Calculated properties

We ran GGA-PBEsol on double perovskite Ba$_{2}$LaIrO$_{6}$ in R$\bar{3}$, rhombohedral and found that its density of states within about 0.2 eV of the Fermi level is 0.383 states/eV per atom and its spin polarisation near the Fermi level is -77.59 %.
In the lab, NbC (Fm-3m) shows a formation enthalpy of -33.2 kcal/mol, or -0.72 eV/atom (298 K). When rock-salt niobium(IV) carbide in Fm$\bar{3}$m, cubic is calculated with MACE-MPA-0 (machine-learned potential), the energy of formation is -0.55 eV per atom.
We ran PW91 on niobium metal (Nb) (uniaxial strain ∥ [110]: -1%) and found that its density of states within about 0.2 eV of the Fermi level is 1.533 states/eV per atom and its mean Fermi velocity is 5.553 10⁵ m/s.
When MgH2 (P42/mnm) is measured, the volume is 10.27 Å³/atom (diffraction). When rutile-type magnesium hydride is calculated with GGA-PBEsol, the volume is 10.0 Å³ per atom.
We ran HSE06@PBE on cubic disodium sulfide (-1% equibiaxial strain in (001)) and found that its theoretical band gap is 3.54 eV.
When BeCdSSe in P3m1, trigonal (-1.5% equibiaxial strain in (0001)) is calculated with optB86b-vdW, the volume is 20.5 Å³ per atom.
Measurements on ZnS (F-43m) find a Young's modulus of 74 GPa (polycrystal, CVD, treated at high temperature and pressure). Measurements on unstrained ZnS (cubic, F-43m) find a shear modulus of 33 GPa (polycrystal, 293 K). Measurements on unstrained ZnS (sphalerite, F-43m) find a Poisson's ratio of 0.29 (CVD material). Measurements on unstrained ZnS (zincblende, F-43m) find a hole mass of 0.59 m_e (300 K). We ran GGA-PBEsol on zinc-blende ZnS in F-43m (+2% uniaxial strain along [110]) and found that its hole mass (harmonic mean over directions) is 0.356 m_e, its shear modulus (Hill average) is 34.49 GPa, its Young's modulus (Hill average) is 90.00 GPa, its energy relative to the unstrained cell is 1.838 meV/atom and its Poisson's ratio (Hill average) is 0.305.
Experiment gives unstrained BP (F-43m) a volume of 11.77 Å³/atom (diffraction). When zinc-blende boron phosphide (uniaxial strain ∥ [001]: +0.8%) is calculated with DFT-LDA, the volume is 11.4 Å³ per atom.
We ran HSE06@PBE on perovskite potassium magnesium trifluoride and found that its theoretical band gap is 9.49 eV.
When MoSiC$_{2}$ in R3m, rhombohedral is calculated with GGA-PBEsol, the bulk modulus is 224 GPa.
We ran Stillinger-Weber (force field) on Cd$_{2}$SSe in P$\bar{4}$m2, tetragonal (-0.8% equibiaxial strain in (001)) and found that its volume is 26.0 Å³ per atom.
We ran r²SCAN on B2 IrAl (-1.5% equibiaxial strain in (001)) (remark: without LO-TO splitting) and found that its top optical phonon is 304 cm⁻¹.
Experimentally, CoSi2 (Fm-3m) has a volume of 12.87 Å³/atom (diffraction). When fluorite-type cobalt disilicide in Fm$\bar{3}$m, cubic is calculated with r²SCAN, the volume is 12.5 Å³ per atom.
Experimentally, CaB6 (Pm-3m) has a bulk modulus of 170 GPa (powder, synchrotron XRD in a diamond anvil cell at room temperature). When calcium hexaboride (CaB$_{6}$) in Pm$\bar{3}$m, cubic is calculated with GGA-PBE, the bulk modulus is 150 GPa.
We ran mBJ on AlBN$_{2}$ in P$\bar{4}$m2, tetragonal and found that its theoretical band gap is 4.52 eV.
We ran MACE-MPA-0 (machine-learned potential) on La3YN in Pm-3m and found that its lowest optical phonon at the zone centre (negative if imaginary) is 59.55 cm⁻¹.